DFT results

We ran r2SCAN+rVV10 on lithium hexafluorophosphate (R-3) and found that its lowest optical phonon frequency ω_opt(Γ) is 124 1/cm and its ω_max(Γ) with LO–TO splitting is 941 1/cm.
When LaLuN6W2 (Pc) is calculated with r2SCAN+rVV10, the lowest optical phonon frequency ω_opt(Γ) is 74 1/cm and the ω_max(Γ) with LO–TO splitting is 979 1/cm.
When Cd3I4Cl2 (Pmmn) is calculated with r2SCAN+rVV10, the lowest optical phonon frequency ω_opt(Γ) is 21 1/cm, the ω_max(Γ) with LO–TO splitting is 221 1/cm and the lowest principal static relative permittivity is 6.17.
When CdNa2Se2 (P3m1) is calculated with r2SCAN+rVV10, the lowest optical phonon frequency ω_opt(Γ) is 70 1/cm and the maximum vibrational wavenumber is 265 1/cm.
When Rh2YZn3 (Pmma) is calculated with DFT-PBEsol, the lowest optical phonon frequency ω_opt(Γ) is -39 1/cm and the maximum zone-center phonon frequency without the nonanalytic correction is 289 1/cm.
We ran r2SCAN+rVV10 on Na2AgAsCl6 (R3) and found that its lowest optical phonon frequency ω_opt(Γ) is 57 1/cm and its ω_max(Γ) with LO–TO splitting is 284 1/cm.
We ran r2SCAN+rVV10 on NaScSe2 (P3m1) and found that its lowest optical phonon frequency ω_opt(Γ) is 94 1/cm and its ω_max(Γ) with LO–TO splitting is 305 1/cm.
We ran r2SCAN+rVV10 on BiLiS2 (C2/m) and found that its lowest optical phonon frequency ω_opt(Γ) is 58 1/cm, its ω_max(Γ) with LO–TO splitting is 319 1/cm and its average frequency of the IR-active modes is 63 1/cm.
When lithium nickel dioxide (C2/m) is calculated with DFT (r2SCAN), the lowest optical phonon frequency ω_opt(Γ) is 232 1/cm and the maximum zone-center phonon frequency without the nonanalytic correction is 602 1/cm. Measurements on LiNiO2 (R-3m) find a highest zone-centre phonon of 545 cm⁻¹ (powder, Raman scattering).
We ran r2SCAN+D4 on scandium carbodiimide (C2/m) and found that its lowest optical phonon frequency ω_opt(Γ) is 143 1/cm and its ω_max(Γ) with LO–TO splitting is 2274 1/cm.
We ran r2SCAN+rVV10 on LiBr3·2H2O (P1) and found that its lowest optical phonon frequency ω_opt(Γ) is 31 1/cm and its ω_max(Γ) with LO–TO splitting is 3763 1/cm.
When GaInPdTe4 (I-4) is calculated with r2SCAN+rVV10, the lowest optical phonon frequency ω_opt(Γ) is 51 1/cm and the ω_max(Γ) with LO–TO splitting is 218 1/cm.